Computed values

| Formula | Space group | System | Theory | Remark | Atomic volume [A^3/atom] | observed |
|---|---|---|---|---|---|---|
| Hf2SnS2Se4 | P3m1 | -1.5% biaxial strain in the (0001) plane | PET-OMAD-S+D3(BJ) (machine-learned potential) | - | 21.8 | - |
| SrPdF6 | No. 225 | - | PET-MAD-S 1.6 (machine-learned potential) | - | 20.0 | - |
| Hf2Ir6C | Fm-3m | - | r²SCAN | - | 14.4 | - |
| antiperovskite Gd3AlC | - | - | SevenNet-l3i5 (machine-learned potential) | - | 24.1 | - |
| Zr2CrMn2Fe | No. 12 | - | MACE-MPA-0 (machine-learned potential) | - | 14.8 | - |
| hexagonal Li3P | P63/mmc | - | GGA-PBEsol | - | 14.6 | volume 14.63 Å³/atom (167 K, diffraction) |
| TaV3O10 | No. 1 | - | GGA-PBEsol | - | 10.7 | - |
| WMo3 | P4/nmm | - | rSCAN | - | 15.7 | - |
| Cu7In | No. 225 | - | revTPSS | - | 12.5 | - |
| InGa3As4 | Amm2 | - | r²SCAN | - | 24.2 | - |
| TiIrAgCu | No. 216 | - | HSE12s | - | 14.6 | - |
| Ba2AgAs | No. 225 | - | MACE-MPA-0 (machine-learned potential) | - | 34.0 | - |
| Cd6TeS4Se | No. 8 | - | PET-OMAD-S+D3(BJ) (machine-learned potential) | - | 25.9 | - |
| ScGeTe3 | No. 162 | - | rVV10 | - | 31.8 | - |
| ZrVAg | No. 129 | - | HSE06 | - | 17.9 | - |
| Pd3InC | No. 221 | - | WC | - | 14.3 | - |
| HfAuZn2 | No. 225 | - | SCAN+rVV10 | - | 15.6 | - |
| CaAuLiGe2 | No. 119 | - | r²SCAN+rVV10 | - | 19.0 | - |
| TaAl | No. 187 | - | EAM (force field) | doubtful: it relaxed to a cell whose proportions differ from the given one's by over 8% | 17.6 | - |
| Ga2Se2Te | No. 109 | - | r²SCAN-L | - | 29.0 | volume 28.26 Å³/atom (diffraction) |
| Sc3Cu2Al | No. 123 | - | GGA-PBEsol | - | 17.3 | - |
| MgMoCu2 | No. 123 | - | TM | - | 13.9 | - |
| Mg2Y2LuIn | No. 164 | - | r²SCAN | - | 26.3 | - |
| SrCuNiZn2 | No. 63 | - | r²SCAN | - | 18.0 | - |